First-principles data

r2SCAN+rVV10 run on Ge3Bi2SeTe5 [R3m] finished: volume per atom = 29.6 A^3/atom
PBEsol run on Mg2HgZnTe4 [I-42m] finished: volume per atom = 32.2 A^3/atom
PBEsol run on Sn8AgIn [C222] finished: volume per atom = 26.2 A^3/atom
r2SCAN+D3(BJ) run on dibismuth tritelluride (Bi2Te3) [Pnma] finished: volume per atom = 35.1 A^3/atom [lab value: Bi2Te3 (R-3m): volume = 33.87 Å³/atom (diffraction)]